Calculated properties

Task: estimate the DFT (r2SCAN) result for RaAuH2 [I4/mcm].
Answer: formation energy from the elements -0.42 eV/atom

Experimentally, Zn2NCl (Pna21) has a band gap of 3.21 eV.
Q: What does hybrid DFT (HSE06) give for Zn2NCl [I-42d]?
A: The computed smallest direct gap is 3.19 eV.

Q: What does r2SCAN+rVV10 give for K2TiOF4 [Pnma]?
A: The formation energy from the elements is -3.43 eV/atom.

Q: What does r2SCAN+rVV10 give for CrSeI [Pmmn]?
A: The formation energy from the elements is -0.74 eV/atom.